First-principles data

r2SCAN+rVV10 gives Mn$_2$Sb$_2$S$_5$ (C2/m, #12) (remark: without LO-TO splitting) a maximum zone-center phonon frequency (no LO-TO splitting) of 272 cm⁻¹.
HSE06 predicts that MgGa2As2 (R-3m) has a theoretical energy band gap of 0.00 eV.
r2SCAN+rVV10 gives Mg2PdAgGeSb (P21/m) a formation energy per atom of -0.33 eV atom⁻¹.
r²SCAN predicts that NiAs-type magnesium telluride (P6$_3$/mmc, #194) (temperature: 300) has a largest principal value of the r2SCAN BTE lattice thermal conductivity tensor at 300 K of 3.30 W/(m K), a lattice contribution to the thermal conductivity at 300 K (directional average, single isotope per element, r2SCAN + BTE) of 2.59 W/(m K), a four-phonon contribution to the total scattering rate of heat-carrying phonons at 300 K (r2SCAN) of 9 %, a Λ$_{50}$ at 300 K (phonon BTE, r2SCAN) of 11.9 nm, an aa component of the lattice thermal conductivity tensor at 300 K (BTE with r2SCAN force constants) of 2.18 W/(m K) and a phonon thermal conductivity along b at 300 K from r²SCAN Boltzmann transport calculations of 2.18 W/(m K).
r2SCAN+rVV10 predicts that BiGeTe3 (R-3) has a mass density of 6.51 g/cm³, an E$_{compound}$ − E$_{competing}$ phases of -30 meV per atom and a cohesive energy (E$_{coh}$) of 3.02 eV atom⁻¹.
r2SCAN0 gives Na$_4$Hf$_3$O$_9$ (P2$_1$2$_1$2$_1$, #19) (remark: without LO-TO splitting) a maximum zone-center phonon frequency (no LO-TO splitting) of 1054 cm⁻¹.
r²SCAN predicts that the (10$\bar{1}$) facet of GaLuCs$_2$O$_4$ (P1, #1) (remark: perhaps lowered by a distortion) has a surface energy σ of 0.74 J/m2.
r²SCAN gives omeiite (OsAs$_2$) a formation energy per atom of -0.28 eV atom⁻¹.
Boltzmann equation in the hybrid HSE06, with Mn's mass set to 24.3 gives MnMgO$_2$ (R$\bar{3}$m, #166) (temperature: 300, grain: 20, mass of: Mn, mass: 24.3) (remark: without scattering by spins) a HSE06 phonon thermal conductivity in the b direction at 300 K from Boltzmann transport theory with one element's mass artificially altered of 20.10 W/(m K), a lattice thermal conductivity along the c axis at 300 K (BTE, HSE06) with the atomic mass of one element altered of 20.76 W/(m K) and a mean LTC at 300 K and 20 nm grain size from BTE calculations with the HSE06 hybrid functional after changing one element's atomic mass of 10.38 W/(m K).
Boltzmann equation in r2SCAN gives Gd$_3$PS$_3$ (Pm$\bar{3}$m, #221) (temperature: 300) a ⟨Γ/ω⟩ (phonon BTE, r2SCAN, 300 K) of 2.49 % and a Wigner coherence term as a fraction of the total lattice thermal conductivity at 300 K (r2SCAN, Boltzmann transport) of 2.49 %.
r2SCAN+rVV10 predicts that Cu$_2$K$_3$SiAs$_3$ (P$\bar{6}$2m, #189) has a cell volume per atom of 24.3 Å^3/atom.
r²SCAN gives the (11$\bar{2}$4) facet of NiLaP (P6$_3$/mmc, #194) (NSP calculation) a surface energy σ of 1.24 J/m2.
r²SCAN predicts that the (100) facet of RuP (ruthenium monophosphide) (P$\bar{1}$, #2) has an electron work function of 5.15 eV.
r2SCAN+DMFT at 600 K with no U on the anions and a fixed double counting gives Ga$_2$Fe$_6$CuGe$_2$Te$_6$ (P$\bar{3}$m1, #164) (double counting: fixed, bands: r2scan, kelvin: 600, wavelength: 5000) an energy gap of the paramagnetic phase in the DMFT optical-response calculation of 0.0 eV, a DMFT reflectance at 5000 nm of 70 %, an absorption coefficient at a wavelength of 5000 nm from dynamical mean-field theory of 14.7 per μm, a DMFT optical spectral weight below 0.5 eV relative to band theory of 67 %, a share of incident solar energy absorbed by a flat surface in DMFT of 58 % and a DMFT luminous transmittance of a 10 nm thick metallic film of 38 %.
r2SCAN+rVV10 gives ZnCd$_2$HgMg$_4$Sb$_{16}$ (P1, #1) a bulk modulus B$_0$ of 36 GPa.
r²SCAN gives Al$_{15}$Si$_4$ (I$\bar{4}$3d, #220) a formation energy per atom of 0.19 eV atom⁻¹.
r²SCAN gives In$_2$ZnAg$_2$S$_5$ (Cm, #8) a formation energy per atom of -0.64 eV atom⁻¹.
r²SCAN predicts that double perovskite Ba2ScNbO6 (Fm-3m) has a frequency of the highest optical mode at q = 0 neglecting LO–TO splitting of 794 cm⁻¹, a scattering efficiency S of the strongest band at Raman shifts from 120 to 400 cm⁻¹ of 0.0 10⁻⁹ per cm and steradian and a differential Raman cross-section per unit volume summed over all non-LO lines between 120 and 400 cm⁻¹ of 0.0 10⁻⁹ per cm and steradian.
phonons alone in r2SCAN, at 300 K gives V$_9$ON$_8$ (P$\bar{6}$m2, #187) (spin-orbit: if heavy) an intrinsic (phonon-limited) resistivity ρ at 300 K of 15.36 uOhm cm and a r2SCAN electron mean free path at 300 K, including any spin-orbit correction of 26.0 nm.
r²SCAN predicts that BiYBa$_2$O$_6$ (C2/m, #12) has a cell volume per atom of 15.9 Å^3/atom. Experimentally, BiYBa2O6 (Fm-3m) has a volume of 15.73 Å³/atom (diffraction).
r²SCAN predicts that the (114) facet of Be$_3$SiAs$_2$Se$_2$ (P$\bar{4}$m2, #115) has an E$_{vac}$ − E$_{VBM}$ of 5.72 eV.
r²SCAN gives the (001) facet of CdAg$_2$GeS$_4$ (I$\bar{4}$2m, #121) a surface energy σ of 0.32 J/m2.
r2SCAN+rVV10 gives HgTl$_2$S$_2$ (P$\bar{1}$, #2) a formation energy per atom of -0.31 eV atom⁻¹.
r²SCAN predicts that In3S4 (Fd-3m) has a mass density of 4.66 g/cm³, a cohesive energy (E$_{coh}$) of 3.39 eV atom⁻¹ and a DOS at the Fermi level of 0.319 per eV per atom.